When TaTl3S4 (I-43m) is measured, the band gap is 2.7 eV (optical absorption edge). At the mBJ level, TaTl3S4 [#217] (based on the r²SCAN-rVV10 crystal structure) shows a calculated direct gap Eg^dir of 3.07 eV.
At the DD-r2SCANH with spin-orbit coupling level, corundum-type Ta2Mg4O9 (at the r2SCAN geometry) shows a calculated direct gap Eg^dir of 7.29 eV.
In experiments on NaBr (Fm-3m), the band gap is 7.4 eV. According to DD-RSH-CAM with spin-orbit coupling, rock-salt sodium bromide (based on the r²SCAN-rVV10 crystal structure) has a calculated direct gap Eg^dir of 7.30 eV.
According to OFR2, ZnS2 [Pa-3] has a calculated direct gap Eg^dir of 1.71 eV.
According to HSE06+D3, inverse spinel CuFe2O4 [Imma] (remark: D3 may have made this false) has a calculated direct gap Eg^dir of 2.59 eV.
At the vdW-DF2 level, CrS [C2/c] shows a calculated direct gap Eg^dir of 0.42 eV.
When RbI (Fm-3m) is measured, the band gap is 6.1 eV (rocksalt). At the HSE06+D3 level, rock-salt RbI [Fm-3m] shows a calculated direct gap Eg^dir of 5.02 eV.
In experiments on CuI (F-43m), the band gap is 2.95 eV. At the HSE06, corrected for spin-orbit coupling level, γ-copper(I) iodide [#216] shows a calculated direct gap Eg^dir of 2.38 eV.
In experiments on Na3Sb (P63/mmc), the band gap is 1.1 eV (α). According to r2SCAN+D3, hexagonal sodium antimonide has a calculated direct gap Eg^dir of 1.07 eV.
According to HSE06, Cd2SrSb2 [#164] (based on the r²SCAN-rVV10 crystal structure) has a calculated direct gap Eg^dir of 0.68 eV.
According to revPBE+D3, CdI2-type magnesium iodide has a calculated direct gap Eg^dir of 3.94 eV.
Experimentally, HgBaSe2 (Pmc21) has a band gap of 1.56 eV (optical diffuse reflectance spectroscopy). At the HSE06 level, HgBaSe2 [#26] shows a calculated direct gap Eg^dir of 1.68 eV.